{"formula": "rhombohedral ZnHg4Se2Te3", "sg": "#160", "xc": "DFT (LDA)", "computed E_gap [eV]": 0.00}
{"formula": "rhombohedral FeMnBr4", "sg": "#166", "case": "neutral V_Br defect (next to 3 Fe), 24-atom host supercell, chemical potentials taken from the elemental phases", "xc": "r²SCAN+rVV10", "remark": "doubtful: the cell, or its vacuum, may be too small for this result", "E_form [eV]": 2.28}
{"formula": "(10-10) trigonal Ir3Mg2Sb surface", "sg": "#164", "case": "15.3 Å thick film", "xc": "hybrid DFT (HSE06)", "remark": "doubtful: it includes the strain energy of another functional's geometry", "surface energy γ [J/m²]": 1.62}
{"formula": "monoclinic SnSr2Ba2S5", "sg": "#8", "xc": "SCAN", "remark": "doubtful", "CBM effective mass [mₑ]": 0.28}
{"formula": "rhombohedral ZrAl2PbO6", "sg": "#146", "case": "neutral Zr_Al defect (site 1 of 2), simulation box of 70 atoms", "xc": "DFT (PBEsol)", "computed max. energy gap near EF [eV]": 2.663, "computed E_gap (HOMO-LUMO) [eV]": 0.381}
{"formula": "rhombohedral ordered InSe0.75S0.25", "sg": "#160", "case": "Pb_In defect (site 1 of 4), substituted fraction x = 1/16", "xc": "DFT (LDA)", "remark": "doubtful: the moment doesn't fit the electron count, so bands are partly filled on this k-mesh", "total magnetization of the cell [Bohr magnetons]": 0.630, "highest spin magnetic moment among all atomic sites [Bohr magnetons]": 0.198}
{"formula": "orthorhombic Al12WNb2Ti", "sg": "#35", "case": "neutral Nb_Al defect (next to 8 Al, 3 Nb and 1 W), 48-atom host supercell, chemical potentials taken from the elemental phases", "xc": "hybrid DFT (HSE06)", "remark": "doubtful: it includes the strain energy of another functional's geometry", "E_form [eV]": 1.42}
{"formula": "TaWN2", "sg": "P3m1", "case": "(11-20) surface, 7.5 Å film", "xc": "HSE03", "remark": "doubtful: it includes the strain energy of another functional's geometry", "surface energy γ [J/m²]": 1.19}
{"formula": "rhombohedral Sn2Ge2STe3", "sg": "#160", "case": "neutral V_Ge defect (next to 3 S and 3 Te), 32-atom host supercell, chemical potentials taken from the elemental phases", "xc": "DFT (PBEsol)", "E_form [eV]": 0.36}
{"formula": "orthorhombic AlIn5P6", "sg": "#25", "case": "Hg_In defect (site 2 of 3), substituted fraction x = 1/10", "xc": "SevenNet-0 (machine-learned potential)", "substitution energy [eV]": 0.93}
{"formula": "monoclinic Cu2SiS3", "case": "Sb_Si defect, Sb doping level: 25%", "xc": "TASK", "computed max. energy gap near EF [eV]": 1.949, "computed E_gap (HOMO-LUMO) [eV]": 0.000, "experiment": "undoped Cu2SiS3 (Cc): band gap = 2.56 eV (powder)"}
{"formula": "orthorhombic BiCa2SbSe4F2", "sg": "#74", "xc": "rev-vdW-DF2", "ΔH_mix relative to CaBiSe2F (P4/nmm) and CaSbSe2F (P4/nmm) [meV per atom]": 3.051}
{"formula": "orthorhombic SnZnCu2Se2Te2", "sg": "#42", "xc": "DFT (r2SCAN)", "volume [Å³/atom]": 25.8}
{"formula": "monoclinic barium titanate (BaTiO3)", "sg": "#12", "case": "(100) facet, 12.9 Å thick film", "xc": "r²SCAN+D3(BJ)-ATM", "computed E_gap [eV]": 3.82, "experiment": "BaTiO3 (P4mm): band gap = 3.3 eV (n-type)"}
{"formula": "tetragonal RuLaNAs", "sg": "#129", "case": "neutral La_i defect, simulation box of 32 atoms", "xc": "DFT (r2SCAN)", "maximum host-atom displacement [angstrom]": 0.537}
{"formula": "GaAlO3", "sg": "Cm", "case": "neutral Al vacancy (site 3 of 3), 30-atom cell", "xc": "r²SCAN+D4", "total magnetization of the cell [Bohr magnetons]": 3, "highest spin magnetic moment among all atomic sites [Bohr magnetons]": 0.610}